| Formula | Space group | Case | Functional | Result | experimental value |
|---|---|---|---|---|---|
| Y₅Ge₂Sb₂ | Cmce, No. 64 | - | DFT (r2SCAN) | theoretical density 5.78 g cm⁻³; formation energy ΔEcp relative to the most competing phases 8 meV per atom; cohesive energy per atom 4.87 eV/atom; N(EF) 0.77 per eV per atom | - |
| ScWN₃ | R3c, No. 161 | - | DFT (r2SCAN) | volume per atom 11.6 A^3/atom | - |
| niobium hemicarbide | P3̄m1, No. 164 | - | DFT (r2SCAN) | volume per atom 14.1 A^3/atom | - |
| Y-123 (yttrium barium cuprate) | - | - | r2SCAN+rVV10 | heat of formation -2.12 eV/atom | formation enthalpy = -2660 kJ/mol, or -2.12 eV/atom (solution calorimetry) |
| Y₃Cu₄Si₄ | Immm, No. 71 | wavelength: 1550, thickness: 10 | DFT (r2SCAN) | minimum ħω_p over polarizations 2.43 eV; middle principal plasma frequency normalised by the highest 0.76; R at 1550 nm 55 %; −ε1/ε2 at 1550 nm 0.00; CIE L* 74; a* value 2 | - |
| Ti₆ON₂ | P4₂/mnm, No. 136 | spin-orbit: if heavy | DFT (r2SCAN) | r2SCAN resistivity of a square wire of width 8 nm at 300 K, including any spin-orbit correction 25.0 micro-ohm cm | - |
| ErAsTe | Pnma, No. 62 | - | rev-vdW-DF2 | frequency of the highest optical mode at q = 0 neglecting LO–TO splitting 222 cm⁻¹ | - |
| (203̄)-oriented Gd₅Te₇ surface | C2/m, No. 12 | - | DFT (r2SCAN) | surface formation energy 0.49 J/m^2 | - |